DFT results

YRh₂Ge₂ in I4/mmm, (100) face, 6.1 Å thick layer
functional: r2SCAN+rVV10
electron work function: 4.3 eV

Al, (001) face, 22.1 Å thick layer
functional: PBEsol
electron work function: 4.3 eV
measured: work function = 4.41 eV (fcc, (001) face)

ScInGaN₃ in P2₁/m, (100) face, 16.7 Å thick layer
functional: PBE
electron work function: 5.1 eV

TiAl₄, (100)-oriented slab, ~11 Å slab cut parallel to the {210} planes of the cubic parent structure
functional: PBEsol
electron work function: 4.5 eV

CdI2-type TiTe₂, two-dimensional structure, 4-layer slab
functional: PBE+D3(BJ)
electron work function: 4.8 eV
measured: TiTe2 (1T-CdI2 type, P-3m1): work function = 5.5 eV ((001) face, very-low-energy electron diffraction)

IrNiSi₂ in Pmn2₁, (100) face, 3.5 Å thick layer
functional: PBE
electron work function: 4.5 eV

NaPb₃ in Pm3̄m, (111) face, 8.4 Å thick layer
functional: PBEsol
electron work function: 3.7 eV

1T-TaS₂, two-dimensional structure, 2-layer slab
functional: LDA
electron work function: 5.4 eV
measured: TaS2 (P-3m1): work function = 5.2 eV

beta-tin-type InSb, (100) face, 5.8 Å thick layer
functional: PBEsol
electron work function: 4.4 eV
measured: InSb (zinc blende, F-43m): work function = 4.77 eV

Sn₂CuO₃ in P4/nmm, two-dimensional structure, 2-layer slab
functional: rev-vdW-DF2
electron work function: 4.4 eV

HfTaNbC₃ in Imm2, (010) face, 6.7 Å thick layer
functional: WC
electron work function: 3.3 eV

Ru₃Co in C2/m, (001) face, 13.7 Å thick layer
functional: r2SCAN
remark: doubtful
electron work function: 4.8 eV

HfZr2MoC4 in Cm, (010) surface, 4.9 Å film
functional: PBE
electron work function: 3.6 eV

TaNbP2 in Imm2, (010) surface, 6.6 Å film
functional: PBEsol
electron work function: 4.8 eV

LuThAl₆ in P6̄m2, (112̄0) face, 15.7 Å thick layer
functional: r2SCAN
electron work function: 3.8 eV

GaAl₅ in C2/m, (100) face, 18.1 Å thick layer
functional: PBEsol
electron work function: 4.3 eV

HfSeTe, P substituting for Se in a sheet, under +2.4% of biaxial strain in its plane, 25% P
functional: PW91
electron work function: 5.6 eV

Th₂Cu in I4/mcm, (101) face, 8.9 Å thick layer
functional: r2SCAN+D3(BJ)
electron work function: 3.2 eV

half-Heusler MnPtSb, (110) face, 8.7 Å thick layer
functional: PBE
electron work function: 4.4 eV

InSbTe₃ in C2/m, two-dimensional structure, 1 monolayer
functional: LDA
remark: doubtful
electron work function: 5.2 eV

Th2Ag in I4/mcm, (101) surface, 11.3 Å film
functional: r2SCAN
electron work function: 3.2 eV

LaNi2P2 in I4/mmm, (100) surface, 4.0 Å film
functional: PBE
electron work function: 3.5 eV

rutile-type CrO₂, (001) face, 7.2 Å thick layer
functional: WC
electron work function: 5.8 eV

ZrS, (10-10) film, about 12 Å thick
functional: HSE06
remark: doubtful: this k-mesh is coarse for a metal
electron work function: 3.5 eV

MoC in P6₃/mmc, (101̄0) face, 7.6 Å thick layer
functional: PBE
electron work function: 4.5 eV
measured: MoC (phase not stated): work function = 3.8 eV

L10 CoPt in P4/mmm, (110) face, 7.5 Å thick layer
functional: PBEsol
electron work function: 5.2 eV

C40 MoSi₂, (0001) face, 8.8 Å thick layer
functional: PBE
electron work function: 4.2 eV
measured: MoSi2 (I4/mmm): work function = 4.73 eV

C in R3̄m, two-dimensional structure, 4-layer slab
functional: rVV10
electron work function: 4.3 eV
measured: C (graphene monolayer, P63/mmc): work function = 4.47 eV (monolayer, UPS)

ordered Ta₀.₅Nb₀.₅Ru in P4/mmm, (110) face, 6.5 Å thick layer
functional: PBE
electron work function: 4.6 eV

Hf2PtCu, (110) film, about 9 Å thick, with Au for the outermost Cu
functional: PBE
electron work function: 4.1 eV

SrSnN₂ in P4/nmm, (100) face, 6.0 Å thick layer
functional: TPSS
electron work function: 3.5 eV

GeC in R3̄m, (112̄0) face, 16.3 Å thick layer
functional: PBE
electron work function: 4.4 eV